Computed values

Ba5In4Te4S7 (Imm2, #44) | HSE06, corrected for spin-orbit coupling | computed VBM–CBM gap: 2.00 eV [experimental value: band gap = 2.13 eV (optical absorption edge)]
half-Heusler TiPtSn | HSE06 | computed VBM–CBM gap: 1.33 eV
alamosite (PbSiO3) | LDA | computed VBM–CBM gap: 2.99 eV
CdTe, based on the r²SCAN-rVV10 crystal structure | r2SCANh | computed VBM–CBM gap: 1.71 eV [experimental value: band gap = 1.56 eV (bulk)]
rocksalt PbS, based on the r²SCAN-rVV10 crystal structure | G0W0@HSE06 | computed VBM–CBM gap: 1.00 eV [experimental value: band gap = 0.4 eV (298 K)]
Ba2GdInSe5 (Cmc21) | r2SCANh | computed VBM–CBM gap: 2.17 eV [experimental value: band gap = 2.24 eV (diffuse reflectance)]
TlSe-type TlS, based on the r²SCAN-rVV10 crystal structure | G0W0@PBE | computed VBM–CBM gap: 1.17 eV [experimental value: band gap = 0.94 eV (thermal gap from electrical transport)]
BaSn2S5 (Pccn, #56) | revPBE | computed VBM–CBM gap: 1.61 eV [experimental value: BaSn2S5 (orthorhombic): band gap = 2.35 eV (single crystal, approximate value)]